| formula | space group | system | observed | theory | remark | result |
|---|---|---|---|---|---|---|
| InAl3Sb4 | R3m | - | - | LDA | - | calculated smallest direct gap 0.469 eV |
| ordered CdSe0.25Te0.75 | Cm | -2.4% biaxial strain in the (100) plane | - | r2SCAN | - | hole mass (harmonic mean over directions) 0.239 m_e; energy relative to the unstrained cell 9.810 meV/atom; mean in-plane stress, positive in tension -1.862 GPa |
| ordered Ga0.5In0.5N | P4/nmm | - | - | r2SCAN | - | volume 11 Å³/atom |
| CuIr | R-3m | - | - | PBE | - | formation energy 0.1 eV/atom |
| Al2CoRh | P4/mmm | on the lattice of CoNiAl2 | - | PBE | - | density of states within about 0.2 eV of the Fermi level 0.318 states/eV per atom; mean Fermi velocity 3.825 10⁵ m/s; spin polarisation near the Fermi level 23.61 %; largest spin moment on one atom 0.296 μB |
| B2NP | P-4m2 | -2.4% biaxial strain in the (001) plane, other dimensions held | - | PBEsol | doubtful: the gap is so narrow that the bands may be inverted | hole mass (harmonic mean over directions) 0.202 m_e |
| Au | Fm-3m | - | shear modulus = 27 GPa, Young's modulus = 80 GPa (fcc, 293 K), C11 = 190 GPa, C12 = 157 GPa (fcc) | r²SCAN+rVV10 | - | density of states within about 0.2 eV of the Fermi level 0.268 states/eV per atom; mean Fermi velocity 14.26 10⁵ m/s; shear modulus (Hill average) 21.73 GPa; Young's modulus (Hill average) 62.45 GPa; elastic constant C11 181.6 GPa; elastic constant C12 156.5 GPa |
| InGa3As4 | Amm2 | +4.5% biaxial strain in the (001) plane | - | LDA | without LO-TO splitting | highest zone-center phonon 244 cm-1 |
| Pb2BiNbO6 | Pmm2 | - | - | MACE-MPA-0 (machine-learned potential) | - | lowest optical phonon at the zone centre (negative if imaginary) -118.5 cm⁻¹ |
| lithium oxide bromide (Li3OBr) | Pm-3m | on the lattice of Li3OCl | - | PBEsol | without LO-TO splitting | highest zone-center phonon 556 cm-1 |
| K5AgSe3 | P-62m | - | - | r2SCAN | - | calculated smallest direct gap 1.502 eV |
| GeHfSe8Zr2 | P-42m | - | - | SevenNet-l3i5 (machine-learned potential) | - | elastic constant C44 10.11 GPa |
| Na | Im-3m | - | volume = 39.49 Å³/atom (293 K, diffraction) | PET-OMAD-S (machine-learned potential) | - | volume 36 Å³/atom |
| Sn3SiGe5C9 | P31m | +2% biaxial strain in the (0001) plane, other dimensions held | - | PBEsol | - | hole mass (harmonic mean over directions) 0.335 m_e; mean in-plane stress, positive in tension 7.682 GPa |
| ordered W0.5Mo0.5SSe | P3m1 | - | - | PBE+D3(BJ) | - | volume 19 Å³/atom |
| Hf3TiS8 | Pmm2 | - | - | PBE | - | bulk modulus 15 GPa |